| compound | space group | system | experimental value | theory | remark | result |
|---|---|---|---|---|---|---|
| ordered Ge0.25Sn0.75O2 | Pmmm, No. 47 | on the lattice of HfSn3O8 | - | LDA | doubtful: the gap is so narrow that the bands may be crossed or inverted | calculated band gap 0.05 eV |
| Ag4AuSn | C2, No. 5 | - | - | PBEsol | - | lowest optical phonon at the zone centre (negative if imaginary) 60.69 cm⁻¹ |
| Al3PAsSb | Cm, No. 8 | at 1.5 GPa | - | r2SCAN | - | volume 23.5 Å³ per atom |
| Ga3P2Sb | I-4m2, No. 119 | +1.6% biaxial strain in the (001) plane | Ga3P2Sb (alloy, F-43m): band gap 1.65 eV (film) | r2SCAN | - | calculated band gap 0.75 eV |
| ScZrNi2 | P4/mmm, No. 123 | on the lattice of ScZrRu2 | - | r2SCAN | - | density of states within about 0.2 eV of the Fermi level 0.862 states/eV per atom; mean Fermi velocity 4.165 10⁵ m/s; Drude plasma energy (mean over directions) 5.292 eV; Drude plasma energy (in the basal plane) 5.446 eV; Drude plasma energy (along c) 4.971 eV; resistivity times mean free path, ρλ (mean over directions) 8.347 10⁻¹⁶ Ω m² |
| LaNiPtGa | R3m, No. 160 | - | - | PBEsol | - | bulk modulus 99 GPa |
| CaScCu2Si2 | P-3m1, No. 164 | - | - | r²SCAN+SOC | - | volume 17.6 Å³ per atom |
| Heusler FeCo2In | Fm-3m | - | - | PBEsol+SOC | - | magnetic moment 1.28 μB per atom |
| Au4Cu | I4/mmm | - | - | EAM (force field) | - | shear modulus (Hill average) 31.95 GPa; Young's modulus (Hill average) 89.67 GPa; Poisson's ratio (Hill average) 0.403; longitudinal speed of sound in a polycrystal 3.333 km/s; transverse speed of sound in a polycrystal 1.343 km/s; elastic Debye temperature 179.9 K |
| ordered Hg0.5Cd0.5Se0.75Te0.25 | Pm, No. 6 | - | - | r2SCAN | - | shortest distance from Se to its first shell of neighbours 2.637 Å; longest distance from Se to its first shell of neighbours 2.704 Å |
| Mg2CdTeO6 | R3, No. 146 | - | - | RPA@r²SCAN | - | formation energy -2.03 eV per atom |
| Cs2Sr2AsBi | P4mm | - | - | r2SCAN | - | mean electronic relative permittivity 5.781; long-wavelength refractive index (mean over directions) 2.404 |